DFT results

We ran mBEEF on SrGe2P2 in R-3m (remark: doubtful: it includes the strain energy of another functional's geometry) and found that its ΔHf is -0.4 eV per atom.
We ran HSE06 on the Fe-Co-Pd compound Fe2Co3Pd4 in C2/m, #12 (remark: doubtful: it includes the strain energy of another functional's geometry) and found that its ΔHf is -0.3 eV per atom.
We ran PBEsol on cobalt platinum nickel silicide (CoPtNiSi6) in P3m1, #156 and found that its ΔHf is -0.5 eV per atom.
When strontium copper indium selenide (SrCu3InSe4) in Ama2, #40 is calculated with PBEsol, the ΔHf is -0.6 eV per atom.
When TaPt6Pb in P4/mmm is calculated with PET-MAD-S 1.6 (machine-learned potential), the ΔHf is -0.5 eV per atom.
When AlGa3Se2S2 in P3m1, #156 is calculated with rev-vdW-DF2, the ΔHf is -0.7 eV per atom.
We ran MS2 on ordered W0.5Mo0.5Ru in P4/mmm, #123 and found that its ΔHf is 0.1 eV per atom.
We ran SCAN+rVV10 on ZnBAsO5 in P3121, #152 (remark: doubtful: it includes the strain energy of another functional's geometry) and found that its ΔHf is -1.8 eV per atom.
We ran r2SCAN on the Sc-Au-In compound Sc3AuIn2 in P4/mmm, #123 and found that its ΔHf is -0.6 eV per atom.
When BiNiO3 in R3m is calculated with PBEsol (remark: doubtful), the ΔHf is -1.0 eV per atom.
We ran MS-B86bl on the Co-Ni-Ga compound CoNi2Ga in P4/mmm, #123 and found that its ΔHf is -0.3 eV per atom.
When Ru6W2SiGe3 in I4mm, #107 is calculated with TM (remark: doubtful: it includes the strain energy of another functional's geometry), the ΔHf is -0.3 eV per atom.
We ran HSE06 on Sr2GeS3 in C2/c, #15 and found that its ΔHf is -1.6 eV per atom.
When ordered Sn1.5Si0.5Pb in P3m1, #156 is calculated with HSE06 (remark: doubtful: it includes the strain energy of another functional's geometry), the ΔHf is 0.2 eV per atom.
When AuPdNiGa in Pmmm is calculated with r2SCAN, the ΔHf is -0.3 eV per atom.
We ran LDA on InSrBaSbO6 in F-43m, #216 (remark: doubtful: it includes the strain energy of another functional's geometry) and found that its ΔHf is -2.5 eV per atom.
We ran HSE06 on rutile (TiO2) and found that its ΔHf is -3.2 eV per atom. In the lab, it shows a formation enthalpy of -218 kcal/mol (rutile, 298 K).
When the Zr-Ti-Cu compound ZrTiCu in Cmmm, #65 is calculated with r2SCAN, the ΔHf is -0.1 eV per atom.
We ran PBEsol on CdTlKSiS4 in I222, #23 and found that its ΔHf is -0.8 eV per atom.
We ran RPA@r2SCAN on ScPt2Zn in P4/mmm (remark: doubtful: it includes the strain energy of another functional's geometry) and found that its ΔHf is -1.0 eV per atom.
When hafnium gold nitride (Hf3AuN) in Pm-3m, #221 is calculated with rev-vdW-DF2 (remark: doubtful: it includes the strain energy of another functional's geometry), the ΔHf is -1.1 eV per atom.
We ran MS1 on Ca2Sr2Sb2Se in I4/mmm, #139 and found that its ΔHf is -1.3 eV per atom.
When SrCaZr2O6 in I-42m is calculated with MACE-MPA-0 (machine-learned potential), the ΔHf is -3.4 eV per atom.
We ran HSE06 on rutile TaO2 (remark: doubtful: it includes the strain energy of another functional's geometry) and found that its ΔHf is -2.6 eV per atom.
We ran RPA@r2SCAN on the Ti-Ru compound Ti4Ru in R-3m, #166 and found that its ΔHf is -0.3 eV per atom.
When V2CsS2O in P4/mmm, #123 is calculated with r2SCAN, the ΔHf is -1.8 eV per atom.
We ran PET-MAD-S 1.6+D3(BJ) (machine-learned potential) on magnesium scandium telluride (MgSc2Te4) in R-3m, #166 and found that its ΔHf is -1.3 eV per atom.
When cesium uranium fluoride (CsUF6) in R-3, #148 is calculated with PBEsol, the ΔHf is -3.4 eV per atom. When it is measured, the formation enthalpy is -2739 kJ/mol (298.15 K, solution calorimetry).
When calcium indium oxide (CaIn5O8) in F-43m, #216 is calculated with PBEsol, the ΔHf is -1.8 eV per atom.
When magnesium cadmium mercury telluride (MgCd2Hg2Te5) in C2/m, #12 is calculated with r2SCAN, the ΔHf is -0.4 eV per atom.
We ran r2SCAN on the Co-Ni-Cu compound Co2NiCu2 in R-3m, #166 (remark: doubtful: it includes the strain energy of another functional's geometry) and found that its ΔHf is 0.1 eV per atom.
We ran HSE06 on Heusler Rh2MnSi (remark: doubtful: it includes the strain energy of another functional's geometry) and found that its ΔHf is -0.9 eV per atom.